DFT results

Within SevenNet-l3i5 (machine-learned potential), tetragonal SiGe3 [P-4m2] (+1.2% (001) biaxial strain) is found to have a cell volume per atom of 23.1 Å³ per atom.
Within PET-OMat-S (machine-learned potential), monoclinic Y3Sc4AlN8 [Pm] is found to have a K_0 of 163 GPa.
An ultrathin sheet of potassium iodide (KI) (lattice fixed to that of TlI) was studied in PBE, where its CBM depth below vacuum equals 1.62 eV.
tetragonal Hf2Ge2PI [P4mm] was studied in PET-OMat-S (machine-learned potential), where its K_0 equals 81 GPa.
Within SCAN, HfTiSiGe [Pmm2] (at 4 GPa) is found to have a density of electronic states g(E) within roughly 0.2 eV on either side of the Fermi level of 0.466 states/eV per atom.
Within rev-vdW-DF2, hexagonal boron phosphide (BP) [P-6m2] is found to have a theoretical lowest direct bandgap of 0.803 eV. In experiments on BP (F-43m), the smallest direct gap is 4.25 eV (film, photo- and electroreflectance).
trigonal AlCoTeSe [P3m1] was studied in LDA, where its ρ equals 6.756 g/cm^3, its ⟨d_NN⟩ equals 2.507 Å, its unit-cell edge length a equals 4.103 Å, its c-axis lattice parameter equals 4.932 Å and its Al-site bond length averaged over the 7 nearest neighbours equals 2.662 Å.
rhombohedral BaAl2SnO6 [R32] was studied in PBEsol (remark: doubtful: the gap is so narrow that the bands may be inverted), where its m_e* equals 0.16 mₑ.
Within PET-OMat-S (machine-learned potential), monoclinic CoPt3GeSi3 [Pm] is found to have a K_0 of 167 GPa.
Within LDA, hexagonal molybdenum monoarsenide (MoAs) [P63/mmc] is found to have a density of electronic states g(E) within roughly 0.2 eV on either side of the Fermi level of 0.502 states/eV per atom and an average v_F of 5.317 10⁵ m/s.
Within LDA, monoclinic Mg3Zn5O8 [Pm] (Pm site ordering, fraction of unlike pairs = 46%) is found to have a cell volume per atom of 11.5 Å³ per atom.
tetragonal CaAgNiP2 [I-4m2] was studied in PBE, where its density of electronic states g(E) within roughly 0.2 eV on either side of the Fermi level equals 0.262 states/eV per atom.